Computed values

[PET-OMAD-S (machine-learned potential)] RhZr2Mg [P4mm], +0.5% uniaxial strain along [110]: volume per atom = 19 Å³ per atom
[PBEsol] LaAgGa2Al [I-4m2]: volume per atom = 20 Å³ per atom
[r²SCAN] CuAu-ordered AlCuSe2: volume per atom = 22 Å³ per atom; vs measured: AlCuSe2 (I-42d): volume 21.54 Å³/atom (diffraction)
[HSE06] HgCdMgSeTe2 [P1]: volume per atom = 32 Å³ per atom